Compound  Space group  Case  Functional  Remark  Computed band gap [eV]  measured
YHfPt4Zn2  P-6m2  -  hybrid DFT (HSE06)  -  0.00  -
LuTeF  #166  -  DSH  -  1.43  -
Cs2La2ZnCdTe6  #38  -  hybrid DFT (HSE06)  -  2.41  -
Ti2In  Cmcm  -1.5% biaxial strain in the (001) plane  HSEsol  -  0.00  -
TaNb2S6H3  Cm  on the lattice of TaNb2Se6H3  DSH  -  2.50  -
MgCdV2O7  #5  -  SCAN+rVV10  -  3.07  -
Ti2Sn  #139  [001]–[100] shear strain: +2.4%  PBEsol+DMFT  -  0.00  -
Mo6SnPt  #200  -  optB88-vdW  -  0.00  -
NaAuS3  C2/c  -  DFT (LDA)  -  1.33  -
ScNi2P2  #164  -  vdW-DF3-opt2  -  0.00  -
Ba4AsBiO  #107  -  r²SCAN+rVV10  -  0.87  -
Au7Zn  Fm-3m  -  hybrid DFT (HSE06)  -  0.00  -
Zn3S2Se  #119  biaxial ε∥ = -1%, (100) plane  r²SCAN0  -  3.96  -
Cu2GeS2Se  #44  under biaxial strain of +1% in the (001) plane, other dimensions fixed  HISS  doubtful  1.18  -
Ag4Au4Se3S  #8  -  GW (G0W0 from r²SCAN)  -  1.34  -
CoNiSn4  #123  -  HISS  -  0.00  -
CaCd2C3N6  #12  -  DSH  -  4.79  -
Th2SiGeSe2  #71  -  DFT-PBEsol  -  0.00  -
BaSr3Cl4I4  #107  -  DFT (LDA)  -  2.58  -
Cd5Be3Se4Te4  #160  -  DFT-PBEsol  -  0.20  -
tetragonal SRO  #140  under uniaxial strain of -1% in the [001] direction  mBEEF  -  0.00  unstrained SrRuO3 (Pnma): band gap 0 eV (a metal, no gap)
TiSb2O6F2  #147  -  DFT (r2SCAN)  -  3.34  -
Ca2YS3  P-3m1  -  HSEsol  -  0.00  -
SnClI  #62  -  DFT (LDA)  -  2.26  -